{"formula": "KGdPdO₃", "sg": "No. 12", "xc": "DFT (r2SCAN)", "formation energy per atom [eV/atom]": -2.2}
{"formula": "AlSbSe3", "sg": "Cmc21", "xc": "r²SCAN+rVV10", "formation energy per atom [eV/atom]": -0.6}
{"formula": "TiFe", "sg": "No. 221", "xc": "DFT (r2SCAN)", "mass per unit volume [g/cc]": 6.79, "signed distance to the hull of all other phases (positive above) [meV per atom]": -49, "E_coh per atom [eV/atom]": 4.90, "electronic DOS g(EF) [per eV per atom]": 0.19, "experimental value": "density 6.5 g/cm³ (CsCl type)"}
{"formula": "(101̄1) Na₂Pb₃Br₈ surface", "sg": "No. 166", "xc": "r²SCAN+rVV10", "specific surface energy [J/m²]": 0.2}
{"formula": "wurtzite-stannite copper cadmium germanium sulfide", "xc": "r²SCANh", "atomic volume [Å3/atom]": 20, "experimental value": "volume 19.85 Å³/atom (diffraction)"}
{"formula": "CaInBr₃", "sg": "No. 63", "xc": "r²SCAN+rVV10", "atomic volume [Å3/atom]": 32}
{"formula": "(111̄) dibromodichlorosilane surface", "sg": "No. 15", "xc": "r²SCAN+rVV10", "specific surface energy [J/m²]": 0.1}
{"formula": "CdSb₂Se₄", "sg": "No. 12", "xc": "DFT (r2SCAN)", "computed bandgap energy [eV]": 1.1}
{"formula": "ZrMn₄Al₈", "sg": "No. 139", "xc": "DFT (r2SCAN)", "charge-current spin polarization Pj (majority spin positive) [%]": 40, "minimum directional plasma frequency [eV]": 3.06, "largest principal value of the plasma frequency tensor [eV]": 3.55, "resistivity–MFP product [10⁻¹⁶ Ω m²]": 18.9, "ρλ along the best axis [10⁻¹⁶ Ω m²]": 17.7, "(ρλ)_max (worst axis) [10⁻¹⁶ Ω m²]": 21.8}
{"formula": "Ba2Cu3VS6", "sg": "C2/c", "xc": "DFT (r2SCAN)", "formation energy per atom [eV/atom]": -1.3}
{"formula": "Tb₂FeCo₃", "sg": "No. 166", "xc": "DFT (r2SCAN)", "remark": "4f moments left out", "total magnetic moment per atom [μB/atom]": 0.8}
{"formula": "lithium thiogermanate", "sg": "No. 62", "xc": "r²SCAN+rVV10", "K0 [GPa]": 37}